DFT results

Ti$_{2}$RhPtGa$_{2}$ in P$\bar{6}$m2
functional: DFT-HSE06
theoretical band-gap energy: 0.00 eV

Hg$_{2}$MgZn$_{3}$S$_{6}$ in Cm, under +2.25% shear between [001] and [010]
functional: DFT-HSE06
theoretical band-gap energy: 1.83 eV

MnP-type platinum monogermanide in Pnma, -0.75% (100) biaxial strain
functional: DFT-r2SCAN
mean atomic volume: 16.3 Å³ per atom
measured: unstrained PtGe (Pnma): volume 16.08 Å³/atom (diffraction)

SrCa$_{2}$F$_{6}$ in P$\bar{3}$1m
functional: DFT-PBEsol
VRH shear modulus G: 22.94 GPa
VRH-averaged elastic modulus E: 60.44 GPa
elastic stiffness coefficient c$_{11}$: 103.3 GPa
elastic stiffness coefficient c$_{12}$: 53.35 GPa
elastic stiffness coefficient c$_{13}$: 47.02 GPa

ordered Sc$_{0.5}$Ga$_{0.25}$Al$_{0.25}$N in P4/mmm, at 7.5 GPa
functional: DFT-PBEsol
theoretical minimum vertical band gap: 0.655 eV

Nb$_{5}$Cu in Cmmm
functional: DFT-r2SCAN
lowest q = 0 optical phonon frequency ν$_{opt}$ (minus sign if imaginary): 112.7 1/cm

BaYF5 in P4/mmm
functional: B1WC
theoretical minimum vertical band gap: 8.407 eV

marcasite-type OsAs$_{2}$
functional: DFT-r2SCAN
ΔH$_{f}$: -0.30 eV atom⁻¹